Computed values

Crystal & Space group & System & Theory & Remark & Result & expt. \\
\hline
NaMn2NS(100) surface & P4mm, no. 99 & - & r2SCAN meta-GGA & - & ionisation energy 3.86 eV & - \\
Li3FeN2 & Pmma, no. 51 & - & r2SCAN meta-GGA & - & shear modulus μ 90 GPa; Young's modulus E 211 GPa & - \\
NaAg2Cu2Fe5Se10 & P2, no. 3 & - & r2SCAN meta-GGA & - & formation energy per atom -0.43 eV atom⁻¹ & - \\
Zr2SBr2 & R-3m, no. 166 & - & r2SCAN+D4 & - & incompressibility 45 GPa & - \\
InAlSnO5 & Pbam, no. 55 & - & r2SCAN+rVV10 & - & formation energy per atom -2.19 eV atom⁻¹ & - \\
CaBi2SnO8 & P2, no. 3 & - & r2SCAN meta-GGA & - & shear modulus μ 52 GPa; Young's modulus E 138 GPa & - \\
PuNi3-type ThFe3 & - & - & r2SCAN meta-GGA & - & anisotropy field μ0H_A (self-consistent r2SCAN) 3.4 T; self-consistent r2SCAN magnetic hardness parameter 1.21; self-consistent r2SCAN energy-product limit 269 kJ/m³; μ_0M (r2SCAN) 1.16 T & - \\
SrCaSn & Pnma, no. 62 & - & HSE06 with spin-orbit coupling & - & calculated band gap 0.63 eV & - \\
Bi2ZrO5 & Cc & - & a learned potential, on a structure that the potential relaxed and DFT didn't & - & equilibrium volume V0 from ML force field relaxation only (no DFT relaxation) 15.26 Å^3/atom; ΔEf with both energy and relaxation from an ML potential instead of DFT -2.099 eV atom⁻¹; ΔE_MLIP vs. competing phases (MLIP-relaxed, not DFT-relaxed) 68 meV per atom & - \\
Cu2Zn & Fm-3m, no. 225 & - & r2SCAN meta-GGA & - & formation energy per atom -0.08 eV atom⁻¹ & - \\
SrCoO2F & P21/m & no spin & r2SCAN+U & - & mean atomic volume 13.3 Å^3/atom & - \\
Cr4Ti5Si3O20 & P1, no. 1 & - & r2SCAN+U & - & shear modulus μ 87 GPa; Young's modulus E 220 GPa & - \\
NbSe & Pmc21, no. 26 & - & r2SCAN+rVV10 & - & mean atomic volume 19.7 Å^3/atom & - \\
Mn3Si6O16 & P-1, no. 2 & - & r2SCAN+U+rVV10 & - & mass density 3.14 g/cc & - \\
SrNi6Al6TiO18 & R-3 & - & HSE06 hybrid DFT & - & calculated band gap 3.72 eV & - \\
CsLiMgBr4 & P63, no. 173 & - & r2SCAN meta-GGA & - & net magnetization 0.00 μB/atom & - \\
InGaS3 & Cc & (20-1) surface & r2SCAN+rVV10 & - & surface energy σ 0.58 J/m² & - \\
TiIBr & P3m1, no. 156 & - & r2SCAN+D4 & the magnetic order is undecided & largest local moment 1.55 μ_B; net magnetization 0.00 T & - \\
Sr4O2(SO4)S & P1, no. 1 & - & r2SCAN meta-GGA & - & mass density 4.04 g/cc; energy relative to competing phases 79 meV per atom; cohesive energy Ec 5.05 eV atom⁻¹ & - \\
TbTiVN4 & P4122 & - & r2SCAN meta-GGA & - & formation energy per atom -1.26 eV atom⁻¹ & - \\
Al2SiO5 & Cmcm, no. 63 & - & HSE06 hybrid DFT & - & calculated band gap 7.71 eV & Al2SiO5 (Pnma): band gap 9.1 eV (single crystal, XPS valence edge plus core-level electron energy loss onset) \\
La5Cu4GaAl15 & I4, no. 79 & - & r2SCAN meta-GGA & - & mean atomic volume 19.8 Å^3/atom & - \\
Zn3Mn5O8 & I-43m & - & r2SCANh & - & calculated band gap 1.32 eV & - \\
Ca3MoO5 & Cc & - & r2SCAN meta-GGA & - & formation energy per atom -2.82 eV atom⁻¹ & - \\
Mn2TaSi & Fm-3m, no. 225 & - & r2SCAN meta-GGA & - & largest local moment 0.65 μ_B; net magnetization 0.24 T; spin polarization ratio at the Fermi energy (absolute value) 100 %; energy of the lowest non-ferromagnetic order relative to the ferromagnetic state 40 meV per magnetic atom & - \\
ZrFe3Co8Al4(103) surface & I4/mmm, no. 139 & - & r2SCAN meta-GGA & - & surface energy σ 2.46 J/m² & - \\
AuGaZrO4 & P1 & - & r2SCAN meta-GGA & - & mean atomic volume 12.9 Å^3/atom & - \\
Al3C2 & P-3m1, no. 164 & - & r2SCAN meta-GGA & - & mass density 2.92 g/cc; energy relative to competing phases 34 meV per atom; cohesive energy Ec 5.37 eV atom⁻¹; N(EF) 0.04 per eV per atom & - \\
Mg2CoSe3 & P4/nmm, no. 129 & - & r2SCAN+rVV10 & - & mass density 4.82 g/cc; energy relative to competing phases 46 meV per atom; cohesive energy Ec 3.82 eV atom⁻¹; N(EF) 0.22 per eV per atom & - \\
La5Ru3In2 & I213 & - & r2SCAN meta-GGA & - & negative of the reaction energy for H2 uptake 1.64 eV per molecule; first-step H2 uptake by mass 0.49 % & - \\
ScNbSe4 & P1, no. 1 & - & r2SCAN+rVV10 & - & formation energy per atom -1.26 eV atom⁻¹ & - \\
CaPt3P2F2 & C2/m, no. 12 & - & r2SCAN meta-GGA & - & formation energy per atom -1.75 eV atom⁻¹ & - \\